NaCO2 (P21/c) by GGA-PBEsol → electron effective mass 3.02 m₀
cubic sodium tantalum oxide (Pm-3m), +3% biaxial strain in the (001) plane by LDA → electron effective mass 0.39 m₀
ordered Mg0.5Zn0.5O (Pmc2_1), +0.8% uniaxial strain along [100] by r²SCAN → electron effective mass 0.30 m₀
AlCu2O4Sc (P2/m) by GGA-PBEsol (remark: doubtful) → electron effective mass 0.60 m₀
SrTiO3 (STO) (Imma), -2.4% biaxial strain in the (001) plane by GGA-PBE → electron effective mass 0.63 m₀; vs experiment: SrTiO3 (Pm-3m): electron mass = 1.8 mₑ (roughly, a density-of-states mass, at light doping, below 9 K, from the electronic specific heat, on Nb-doped single crystals)
InGa2Al2P5 (R3m) by r²SCAN → electron effective mass 0.37 m₀
Hg2SO4 (P2/c), -3% biaxial strain in the (001) plane, other dimensions held by r2SCAN+rVV10 → electron effective mass 0.39 m₀
SiO2 (silicon dioxide) (I4/mmm), at 6 GPa by GGA-PBEsol → electron effective mass 0.62 m₀; vs experiment: SiO2 (amorphous): electron mass = 0.5 m_e (film, tunnelling effective mass, thermally grown thin oxide, Fowler-Nordheim tunnelling)
AlIn2N6Sc3 (P3m1), +1.5% biaxial strain in the (0001) plane, other dimensions held by GGA-PBEsol → electron effective mass 0.38 m₀
defect chalcopyrite cadmium gallium selenide, +4.5% biaxial strain in the (001) plane, other dimensions held by mBJ → electron effective mass 0.23 m₀; vs experiment: unstrained CdGa2Se4 (I-4): electron mass = 0.14 m_e (single crystal, 13 K, analysis of measured exciton spectra)
Sc2Te3 (scandium(III) telluride), 2D slab, +1% uniaxial strain along a shortest lattice vector by GGA-PBE (remark: doubtful) → electron effective mass 0.52 m₀
MoW3S2Se6, sheet, +2% biaxial strain in its plane by GGA-PBEsol → electron effective mass 0.35 m₀
ordered Ga0.6Al0.4As0.4Sb0.6 (Imm2) by GGA-PBEsol (remark: doubtful: the gap is so narrow that the bands may be inverted) → electron effective mass 0.03 m₀
ilmenite-type MnNiO3 (R-3), -2.4% biaxial strain in the (11-20) plane, other dimensions held by GGA-PBEsol (remark: doubtful) → electron effective mass 2.86 m₀
rock-salt lithium chloride, +1% biaxial strain in the (001) plane by LDA → electron effective mass 0.46 m₀
ordered In0.25Ga0.375Al0.375N (Cm), +1.5% uniaxial strain along [001], other dimensions held by GGA-PBE (remark: doubtful: the differences between the cells may be largely numerical noise or rounding) → electron effective mass 0.16 m₀